DFT results

When PdNb2Se4 (space group No. 12) is calculated with HISS, the computed band gap is 0.0 eV.
We ran HISS on tetragonal urea (CH4N2O) (at 6 gigapascals) and found that its computed band gap is 7.8 eV. As measured, CH4N2O (P-421m) at ambient pressure has an optical gap of 6.18 eV (optical data).
We ran rev-vdW-DF2 on ordered PdTe0.5Se1.5 (space group No. 7) ((010) in-plane biaxial strain of +1.5%) and found that its computed band gap is 0.0 eV.
When 33R-carborundum (at 8 gigapascals) is calculated with EV93, the computed band gap is 2.2 eV. Measurements on SiC (33R, R3m) at ambient pressure find a band gap of 3.0 eV (4.2 K).